We ran r2SCAN+rVV10 on AsO3Rb (#148) and found that its atomic volume is 14.2 Å³ per atom.
We ran r2SCAN+rVV10 on COSeTh2 (#186) and found that its atomic volume is 20.7 Å³ per atom.
When Ba3GeO (#221) is calculated with DFT (PBE), the atomic volume is 31.5 Å³ per atom.
When Ca3In2O6 (#12) is calculated with r2SCAN meta-GGA, the atomic volume is 14.0 Å³ per atom.
Measurements on Li5AlO4 (Pmmn) find a volume of 9.36 Å³/atom (diffraction). When Li5AlO4 (Pmmn) is calculated with r2SCAN meta-GGA, the atomic volume is 9.2 Å³ per atom.
When MAX-phase InNZr2 is calculated with r2SCAN meta-GGA, the atomic volume is 17.5 Å³ per atom.
We ran r2SCAN+rVV10 on Cl6LiRb2Sc (#225) and found that its atomic volume is 25.1 Å³ per atom.
As measured, SiVZr (P4/nmm) has a volume of 16.41 Å³/atom (diffraction). When SiVZr (#139) is calculated with r2SCAN meta-GGA, the atomic volume is 16.5 Å³ per atom.